Computed values

crystal; symmetry; case; theory; remark; result; measured
BaV2O6·H2O; P2_12_12_1; -; PBEsol, Reuss's bound at 300 K, on the crystal relaxed again in that; -; incompressibility 28 GPa; -
lacunar spinel GaV4Se8; F-43m; -; HSEsol; -; magnetization M 0.5 μB per atom; GaV4Se8 (rhombohedral lacunar spinel, R3m): saturation moment per atom 0.06462 μB (single crystal, in a saturating field, SQUID magnetometry)
rock salt niobium(IV) carbide; Fm-3m; -; LAK; -; "single-crystal elastic constant C33 653 GPa; single-crystal elastic constant C44 182 GPa; single-crystal elastic constant C66 182 GPa"; C44 150 GPa (rock salt, single crystal)
wolframite indium orthotantalate; -; -; PBE0; -; calculated electronic band gap 6.1 eV; -
CsCl-type RuGa; -; -; BEEF-vdW; -; Ru spin magnetic moment m_s 0.00 μB; -
cubic lanthanum(III) oxide; -; -; optB88-vdW; -; V/N 18 A^3/atom; volume 18.62 Å³/atom (diffraction)
zinc blende boron monophosphide; -; based on the r2SCAN crystal structure; r2SCANh; -; calculated smallest direct gap 4.18 eV; BP (F-43m): smallest direct gap 4.25 eV (film, photo- and electroreflectance)
LiBaB9O15; R-3c; based on the r2SCAN crystal structure; TASK; -; calculated smallest direct gap 8.75 eV; -
caesium bismuth telluride (CsBi4Te6); C2/m; -; B3LYP; it relaxed far from the starting structure; calculated electronic band gap 1.2 eV; band gap 0.1 eV (powder, 295 K, infrared diffuse reflectance)
RbAuI3; C2/m; on the r2SCAN+rVV10 structure; PBEsol+DMFT at 600 K, paramagnetic; -; calculated electronic band gap 0.6 eV; band gap 1.11 eV (distorted double perovskite, monoclinic, powder absorption spectroscopy)
zircon-type thulium(III) phosphate; -; -; PBE+D3; -; "shear modulus of a randomly oriented polycrystal 70.6 GPa; aggregate Young's modulus 184 GPa; Poisson's ratio of a randomly oriented polycrystal 0.301; single-crystal elastic constant C11 290 GPa; single-crystal elastic constant C12 31.2 GPa; single-crystal elastic constant C13 101 GPa"; Young's modulus 162 GPa (polycrystal, 98% dense), Poisson's ratio 0.303 (polycrystal, 98% dense)
cobalt monophosphide (CoP); Pnma; -; AM05; -; Co spin magnetic moment m_s 0.00 μB; -
double perovskite Cs2NaFeCl6; Fm-3m; -; r2SCAN+D3; with HSE06's ε∞; top Γ-point phonon frequency ν_max with the long-range dipole-dipole (LO-TO) correction 300 cm-1; -
trigonal dilithium hexafluorozirconate; -; -; HSE06+D3; -; V/N 11 A^3/atom; volume 11.12 Å³/atom (diffraction)
rhombohedral bismuth triselenide; R-3m; -; HSE06+D3; -; formation energy -0.4 eV per atom; formation enthalpy -139.95 kJ/mol
L12 NbRh3; -; -; r2SCAN+D4; -; "shear modulus of a randomly oriented polycrystal 163 GPa; aggregate Young's modulus 410 GPa; Poisson's ratio of a randomly oriented polycrystal 0.257; single-crystal elastic constant C11 442 GPa; single-crystal elastic constant C12 201 GPa; single-crystal elastic constant C13 201 GPa"; -